formula; space group; theory; remark; result; expt.
Ag3TiF8; C222; r²SCAN; "has imaginary modes; may be too low, without LO-TO splitting"; highest phonon frequency 601 cm-1; -
MnNb4O12; P1; r²SCAN+U; -; "highest phonon frequency 971 cm-1; highest longitudinal phonon frequency at gamma 966 cm-1; mean phonon frequency 388 cm-1; Debye temperature of the mean phonon frequency 745 K; widest phonon gap 17 cm-1; zero point energy 72.2 meV/atom"; -
MgCo3MnO8; C2; r²SCAN+U; -; "highest phonon frequency 694 cm-1; highest longitudinal phonon frequency at gamma 686 cm-1; mean phonon frequency 445 cm-1; Debye temperature of the mean phonon frequency 854 K; widest phonon gap 0 cm-1; zero point energy 82.8 meV/atom"; -
B20 NiSi; -; r²SCAN; -; "highest phonon frequency 401 cm-1; mean phonon frequency 236 cm-1; Debye temperature of the mean phonon frequency 453 K; widest phonon gap 30 cm-1; zero point energy 43.9 meV/atom; isochoric specific heat at 298 K 0.510 J/(g K)"; NiSi (Pnma): Debye temperature 497 K (single crystal, calorimetric, T^3 term of the low-temperature specific heat)
ordered MoTe0.5Se1.5; P3m1; r²SCAN+rVV10; -; "highest phonon frequency 349 cm-1; highest longitudinal phonon frequency at gamma 349 cm-1; mean phonon frequency 191 cm-1; Debye temperature of the mean phonon frequency 367 K; widest phonon gap 15 cm-1; zero point energy 35.6 meV/atom"; -
Sr3AcMn2O8; Amm2; r²SCAN+U; may be too low, without LO-TO splitting; highest phonon frequency 571 cm-1; -
CaMg6NiO8; P4/mmm; r²SCAN+U; -; "highest phonon frequency 716 cm-1; highest longitudinal phonon frequency at gamma 706 cm-1; mean phonon frequency 364 cm-1; Debye temperature of the mean phonon frequency 698 K; widest phonon gap 19 cm-1; zero point energy 67.6 meV/atom"; -
Li8NbO6; P-1; r²SCAN; -; "highest phonon frequency 777 cm-1; highest longitudinal phonon frequency at gamma 777 cm-1; mean phonon frequency 411 cm-1; Debye temperature of the mean phonon frequency 788 K; widest phonon gap 14 cm-1; zero point energy 76.4 meV/atom"; -